First-principles data

PtSiZr (F-43m) (temperature: 300) was studied in Boltzmann equation in r²SCAN, where its average κL (r2SCAN, 300 K) equals 15.2 W/m-K. gamma-lithium tetrathiophosphate (temperature: 300) was studied in Boltzmann equation in r²SCAN, where its average κL (r2SCAN, 300 K) equals 4.62 W/m-K, its smallest eigenvalue of the κL tensor at room temperature (r2SCAN-BTE) equals 3.79 W/m-K, its κL anisotropy (max/min) at room temperature from the r²SCAN phonon BTE equals 1.46, its mean relative phonon linewidth at room temperature (BTE, r2SCAN) equals 2.0 % and its coherence fraction κC/(κP + κC) at room temperature from r2SCAN BTE calculations equals 4 %. Within Boltzmann equation in r²SCAN, Al₂O₆U (C2/m) (temperature: 300) is found to have an average κL (r2SCAN, 300 K) of 14.7 W/m-K. Within Boltzmann equation in r²SCAN, Cs3LuSc2O6 (Pna21) (temperature: 300) is found to have an average κL (r2SCAN, 300 K) of 0.86 W/m-K, a smallest eigenvalue of the κL tensor at room temperature (r2SCAN-BTE) of 0.75 W/m-K, a κL anisotropy (max/min) at room temperature from the r²SCAN phonon BTE of 1.29, a mean relative phonon linewidth at room temperature (BTE, r2SCAN) of 7.4 % and a coherence fraction κC/(κP + κC) at room temperature from r2SCAN BTE calculations of 58 %. colquiriite-type CaF₆GaLi was studied in Boltzmann equation in r²SCAN, where its average κL (r2SCAN, 300 K) equals 3.97 W/m-K. Within Boltzmann equation in r²SCAN, Rb2SnP2 (Ibam) (temperature: 300) is found to have an average κL (r2SCAN, 300 K) of 0.93 W/m-K. When TiO2 (anatase, I41/amd) is measured, the thermal conductivity is 5.7 W/(m K) (300 nm polycrystalline sputtered film, through-thickness, electrical conductivity below 3 S/m, pulsed light heating thermoreflectance). anatase titanium(IV) oxide (I4₁/amd) (temperature: 300) was studied in Boltzmann equation in r²SCAN, where its average κL (r2SCAN, 300 K) equals 10.3 W/m-K, its smallest eigenvalue of the κL tensor at room temperature (r2SCAN-BTE) equals 7.11 W/m-K, its κL anisotropy (max/min) at room temperature from the r²SCAN phonon BTE equals 1.67, its mean relative phonon linewidth at room temperature (BTE, r2SCAN) equals 3.8 % and its coherence fraction κC/(κP + κC) at room temperature from r2SCAN BTE calculations equals 6 %. Within Boltzmann equation in r²SCAN, scheelite-type F₄SrZn (temperature: 300) is found to have an average κL (r2SCAN, 300 K) of 1.86 W/m-K, a smallest eigenvalue of the κL tensor at room temperature (r2SCAN-BTE) of 1.66 W/m-K, a κL anisotropy (max/min) at room temperature from the r²SCAN phonon BTE of 1.18, a mean relative phonon linewidth at room temperature (BTE, r2SCAN) of 5.4 % and a coherence fraction κC/(κP + κC) at room temperature from r2SCAN BTE calculations of 24 %. AlLa₂O₆Rh (R-3) (temperature: 300) was studied in Boltzmann equation in r²SCAN, where its average κL (r2SCAN, 300 K) equals 2.84 W/m-K. Within Boltzmann equation in r²SCAN, dolomite-type C₂CdMgO₆ (R-3) (temperature: 300) is found to have an average κL (r2SCAN, 300 K) of 6.37 W/m-K, a smallest eigenvalue of the κL tensor at room temperature (r2SCAN-BTE) of 5.58 W/m-K, a κL anisotropy (max/min) at room temperature from the r²SCAN phonon BTE of 1.21, a mean relative phonon linewidth at room temperature (r2SCAN) of 1.7 % and a coherence fraction κC/(κP + κC) at room temperature from r2SCAN BTE calculations of 5 %. Within Boltzmann equation in r²SCAN, Be₃N₄W (P-43m) (temperature: 300) is found to have an average κL (r2SCAN, 300 K) of 54.9 W/m-K, a smallest eigenvalue of the κL tensor at room temperature (r2SCAN-BTE) of 54.88 W/m-K, a κL anisotropy (max/min) at room temperature from the r²SCAN phonon BTE of 1.00, a mean relative phonon linewidth at room temperature (BTE, r2SCAN) of 0.4 % and a coherence fraction κC/(κP + κC) at room temperature from r2SCAN BTE calculations of 1 %. PtO2 (C2/m) (temperature: 300) was studied in Boltzmann equation in r²SCAN, where its average κL (r2SCAN, 300 K) equals 100.2 W/m-K. AgSe₂Tb (P2₁2₁2₁) (temperature: 300) was studied in Boltzmann equation in r²SCAN, where its average κL (r2SCAN, 300 K) equals 0.80 W/m-K, its smallest eigenvalue of the κL tensor at room temperature (r2SCAN-BTE) equals 0.75 W/m-K, its κL anisotropy (max/min) at room temperature from the r²SCAN phonon BTE equals 1.15, its mean relative phonon linewidth at room temperature (BTE, r2SCAN) equals 5.6 % and its coherence fraction κC/(κP + κC) at room temperature from r2SCAN BTE calculations equals 26 %. wurtzite-stannite Cu₂MgSe₄Si (temperature: 300) was studied in Boltzmann equation in r²SCAN, where its average κL (r2SCAN, 300 K) equals 3.5 W/m-K, its smallest eigenvalue of the κL tensor at room temperature (r2SCAN-BTE) equals 3.09 W/m-K, its κL anisotropy (max/min) at room temperature from the r²SCAN phonon BTE equals 1.21, its mean relative phonon linewidth at room temperature (BTE, r2SCAN) equals 2.3 % and its coherence fraction κC/(κP + κC) at room temperature from r2SCAN BTE calculations equals 4 %. AlNaS₆Si₂ (Cc) (temperature: 300) was studied in Boltzmann equation in r²SCAN, where its average κL (r2SCAN, 300 K) equals 1.17 W/m-K, its smallest eigenvalue of the κL tensor at room temperature (r2SCAN-BTE) equals 0.77 W/m-K, its κL anisotropy (max/min) at room temperature from the r²SCAN phonon BTE equals 1.82, its mean relative phonon linewidth at room temperature (BTE, r2SCAN) equals 4.1 % and its coherence fraction κC/(κP + κC) at room temperature from r2SCAN BTE calculations equals 25 %. Within Boltzmann equation in r²SCAN, Hg2GeS4 (P-42m) (temperature: 300) is found to have an average κL (r2SCAN, 300 K) of 0.84 W/m-K. As measured, LaPO4 (P21/c) has a thermal conductivity of 3.61 W/(m K) (polycrystal, 298 K, from thermal diffusivity). Within Boltzmann equation in r²SCAN, LaPO4 (P21/c) (temperature: 300) is found to have an average κL (r2SCAN, 300 K) of 3.31 W/m-K, a smallest eigenvalue of the κL tensor at room temperature (r2SCAN-BTE) of 2.72 W/m-K, a κL anisotropy (max/min) at room temperature from the r²SCAN phonon BTE of 1.51, a mean relative phonon linewidth at room temperature (r2SCAN) of 1.8 % and a coherence fraction κC/(κP + κC) at room temperature from r2SCAN BTE calculations of 10 %. MgTi2O3 (R-3m) (temperature: 300) was studied in Boltzmann equation in r²SCAN, where its average κL (r2SCAN, 300 K) equals 49.4 W/m-K. Within Boltzmann equation in r²SCAN, layered LiO₂Rh (temperature: 300) is found to have an average κL (r2SCAN, 300 K) of 6.3 W/m-K. N₂SY₂Zn (P6₃/mmc) (temperature: 300) was studied in Boltzmann equation in r²SCAN, where its average κL (r2SCAN, 300 K) equals 17.3 W/m-K, its smallest eigenvalue of the κL tensor at room temperature (r2SCAN-BTE) equals 12.73 W/m-K, its κL anisotropy (max/min) at room temperature from the r²SCAN phonon BTE equals 1.54, its mean relative phonon linewidth at room temperature (BTE, r2SCAN) equals 0.9 % and its coherence fraction κC/(κP + κC) at room temperature from r2SCAN BTE calculations equals 1 %. Within Boltzmann equation in r²SCAN, IrPS (Pmn2₁) (temperature: 300) is found to have an average κL (r2SCAN, 300 K) of 52.9 W/m-K. Experimentally, BP (F-43m) has a thermal conductivity of 500 W/(m K) (cubic, 298 K). zinc-blende BP (F-43m) (temperature: 300) was studied in Boltzmann equation in r²SCAN, where its average κL (r2SCAN, 300 K) equals 471 W/m-K, its smallest eigenvalue of the κL tensor at room temperature (r2SCAN-BTE) equals 470.78 W/m-K, its κL anisotropy (max/min) at room temperature from the r²SCAN phonon BTE equals 1.00, its mean relative phonon linewidth at room temperature (BTE, r2SCAN) equals 0.1 % and its coherence fraction κC/(κP + κC) at room temperature from r2SCAN BTE calculations equals 0.0 %. Within Boltzmann equation in r²SCAN, chalcopyrite BeSiAs2 (I-42d) (temperature: 300) is found to have an average κL (r2SCAN, 300 K) of 124 W/m-K, a smallest eigenvalue of the κL tensor at room temperature (r2SCAN-BTE) of 123.52 W/m-K, a κL anisotropy (max/min) at room temperature from the r²SCAN phonon BTE of 1.01, a mean relative phonon linewidth at room temperature (BTE, r2SCAN) of 0.2 % and a coherence fraction κC/(κP + κC) at room temperature from r2SCAN BTE calculations of 0.0 %. As measured, LiMgBi (F-43m) has a thermal conductivity of 5.2 W/(m K) (single crystal, 300 K, thermal transport on a homemade instrument). Within Boltzmann equation in r²SCAN, half-Heusler LiMgBi (F-43m) (temperature: 300) is found to have an average κL (r2SCAN, 300 K) of 7.4 W/m-K. Li4TiO4 (Cmcm) (temperature: 300) was studied in Boltzmann equation in r²SCAN, where its average κL (r2SCAN, 300 K) equals 10.2 W/m-K, its smallest eigenvalue of the κL tensor at room temperature (r2SCAN-BTE) equals 8.36 W/m-K, its κL anisotropy (max/min) at room temperature from the r²SCAN phonon BTE equals 1.46, its mean relative phonon linewidth at room temperature (BTE, r2SCAN) equals 2.1 % and its coherence fraction κC/(κP + κC) at room temperature from r2SCAN BTE calculations equals 7 %. cesium metatitanate (Cmce) (temperature: 300) was studied in Boltzmann equation in r²SCAN, where its average κL (r2SCAN, 300 K) equals 1.03 W/m-K, its smallest eigenvalue of the κL tensor at room temperature (r2SCAN-BTE) equals 0.68 W/m-K, its κL anisotropy (max/min) at room temperature from the r²SCAN phonon BTE equals 2.49, its mean relative phonon linewidth at room temperature (BTE, r2SCAN) equals 5.1 % and its coherence fraction κC/(κP + κC) at room temperature from r2SCAN BTE calculations equals 18 %. Ag₂AsCuS₄ (I-4) was studied in Boltzmann equation in r²SCAN, where its average κL (r2SCAN, 300 K) equals 0.42 W/m-K. Ga₂O₆U (P-31m) (temperature: 300) was studied in Boltzmann equation in r²SCAN, where its average κL (r2SCAN, 300 K) equals 13.3 W/m-K. O3-NaO₂Sc (temperature: 300) was studied in Boltzmann equation in r²SCAN, where its average κL (r2SCAN, 300 K) equals 12.6 W/m-K. MgO₄Rb₂Si (Cmc2₁) (temperature: 300) was studied in Boltzmann equation in r²SCAN, where its average κL (r2SCAN, 300 K) equals 1.39 W/m-K, its smallest eigenvalue of the κL tensor at room temperature (r2SCAN-BTE) equals 0.77 W/m-K, its κL anisotropy (max/min) at room temperature from the r²SCAN phonon BTE equals 2.49, its mean relative phonon linewidth at room temperature (BTE, r2SCAN) equals 3.9 % and its coherence fraction κC/(κP + κC) at room temperature from r2SCAN BTE calculations equals 18 %. O₂RbY (R-3m) (temperature: 300) was studied in Boltzmann equation in r²SCAN, where its average κL (r2SCAN, 300 K) equals 7.7 W/m-K, its smallest eigenvalue of the κL tensor at room temperature (r2SCAN-BTE) equals 4.80 W/m-K, its κL anisotropy (max/min) at room temperature from the r²SCAN phonon BTE equals 1.92, its mean relative phonon linewidth at room temperature (BTE, r2SCAN) equals 1.7 % and its coherence fraction κC/(κP + κC) at room temperature from r2SCAN BTE calculations equals 2 %. La₃NO₂Se (R3m) (temperature: 300) was studied in Boltzmann equation in r²SCAN, where its average κL (r2SCAN, 300 K) equals 5.7 W/m-K.